| Crystal | Symmetry | lab value | Theory | Result |
|---|---|---|---|---|
| CeIr2Si | I41/amd | volume 18.33 Å³/atom (293 K, diffraction) | r2SCAN | V/N 18 A^3/atom |
| Cs2MnVSe4 | Fddd | - | HSE06 | theoretical electronic band gap 1.9 eV |
| Sr3Zn9Ga2 | Immm | - | r2SCAN | unscreened Drude plasma energy 4.42 eV; smallest eigenvalue of the unscreened plasma frequency tensor 3.93 eV; first (lowest) plasmon energy 11.77 eV; plasmonic quality factor −ε_1/ε_2 at 633 nm 0.51; solar absorptivity of the opaque material 30 %; visible light transmission (VLT) through a 10 nm film 21 % |
| Ag3IrF6 | P21/c | - | r²SCAN shifted to the HSE06 gap | refractive index n along [010] at λ = 589 nm 1.85; n (λ = 589 nm, E at 9° to c) 1.86; refractive index nearly perpendicular to (100) at a wavelength of 589 nm 1.89 |
| YCo4B4 | P42/nmc | - | r2SCAN | enthalpy of formation -0.4 eV atom⁻¹ |
| PuAu2Zn | R-3m | - | r2SCAN | principal component of the electric field gradient at the zinc site -4.06 ×10²¹ V/m²; (V_xx − V_yy)/V_zz at the Zn site 0.00; size of the Zn NMR quadrupolar coupling C_Q 12.0 MHz; highest NQR transition frequency for Zn 3.59 MHz |
| strontium titanate | P4mm | - | r2SCAN | average atomic basin volume of strontium from Bader analysis 15.5 Å3; average atomic basin volume of titanium from Bader analysis 6.7 Å3; average atomic basin volume of oxygen from Bader analysis 12.5 Å3 |
| C20H13NO2 | P21 | - | r²SCAN+rVV10 | 2p-projected electron count per N site in the occupied bands 3.5; VBM-referenced center of mass of the occupied N 2p partial DOS -3.27 eV |